Simulation summary

Calculations on Sn [R-3] with PBE yield an average volume per atom of 32 Å³/atom. In the lab, Sn (I41/amd) shows a volume of 27.05 Å³/atom (diffraction). Calculations on monoclinic Co₃Ni₂Si₁₀ [C2/m, #12] (uniaxially strained by -2% along [100]) with LDA yield an average volume per atom of 12 Å³/atom. Calculations on PtSn4 [Ccce] with PET-OMat-S (machine-learned potential) yield an average volume per atom of 25 Å³/atom. When PtSn4 (Ccce) is measured, the volume is 23.39 Å³/atom (diffraction). With MACE-MPA-0 (machine-learned potential), we obtain for LiNbO3-type ZnSnO3 [R3c] (-1% uniaxial strain along [11-20]) an average volume per atom of 12 Å³/atom. Calculations on monoclinic SrScGa₈ [C2/m, #12] with PBEsol yield an average volume per atom of 20 Å³/atom. Calculations on trigonal CdZn₃S₃Se [P3m1, #156] (ε_biax = +1.5% in the (0001) plane) with PBEsol yield an average volume per atom of 22 Å³/atom. Calculations on orthorhombic Fe₂Co₃Pt [Cmmm, #65] with PBEsol yield an average volume per atom of 12 Å³/atom. With PET-OMat-S (machine-learned potential), we obtain for rhombohedral ScB₄N₅ [R3m, #160] an average volume per atom of 7 Å³/atom. With PBEsol, we obtain for hexagonal ErGa₂ [P6/mmm, #191] (ε_biax = -0.5% in the (101̄0) plane) an average volume per atom of 19 Å³/atom. Experimentally, unstrained ErGa2 (P6/mmm) has a volume of 20.66 Å³/atom (diffraction). Calculations on orthorhombic AgNiCu₂Al₄ [Pmmm, #47] (ε_biax = +3% in the (001) plane) with PET-OMat-S (machine-learned potential) yield an average volume per atom of 14 Å³/atom. Calculations on InP with SevenNet-l3i5 (machine-learned potential) yield an average volume per atom of 26 Å³/atom. Measurements on it find a volume of 25.41 Å³/atom (diffraction). With SevenNet-0 (machine-learned potential), we obtain for orthorhombic Sr₂MnO₃ [Immm, #71] an average volume per atom of 16 Å³/atom. Calculations on GaP [R-3m] with GFN1-xTB (tight binding) yield an average volume per atom of 24 Å³/atom. Experiment gives GaP (F-43m) a volume of 20.24 Å³/atom (diffraction). With LDA, we obtain for tetragonal NaLaZr₂O₆ [P4/mmm, #123] (at a pressure of 4 GPa) an average volume per atom of 13 Å³/atom. With r2SCAN, we obtain for Cu an average volume per atom of 11 Å³/atom. As measured, it has a volume of 11.81 Å³/atom (diffraction). With PBE, we obtain for hexagonal BaSrTi₂S₆ [P6̄m2, #187] an average volume per atom of 23 Å³/atom. With PBE, we obtain for orthorhombic HfNb₃O₈ [Immm, #71] (at a pressure of 12 GPa) an average volume per atom of 12 Å³/atom. Calculations on triclinic Hf₂ZrSi₃N₈ [P1, #1] (ε_biax = +1% in the (010) plane) with PBEsol yield an average volume per atom of 12 Å³/atom. With PET-OMat-S+D3(BJ) (machine-learned potential), we obtain for monoclinic ZrCl₄ [P2/c, #13] (ε_biax = +0.75% in the (010) plane) an average volume per atom of 28 Å³/atom. As measured, unstrained ZrCl4 (P2/c) has a volume of 27.82 Å³/atom (diffraction). Calculations on tetragonal YAgTe₂ [P4̄2₁m, #113] with PBE yield an average volume per atom of 30 Å³/atom. Calculations on monoclinic SnSiGe₈C₂ [Cm, #8] with PET-MAD-S 1.6 (machine-learned potential) yield an average volume per atom of 19 Å³/atom. Calculations on Ga2PAs [P3m1] with PBEsol yield an average volume per atom of 21 Å³/atom. With PBE+D3(BJ), we obtain for AlBN2 [P-6m2] an average volume per atom of 12 Å³/atom. Calculations on monoclinic C₂GeSi [C2/m, #12] with GFN1-xTB (tight binding) yield an average volume per atom of 12 Å³/atom.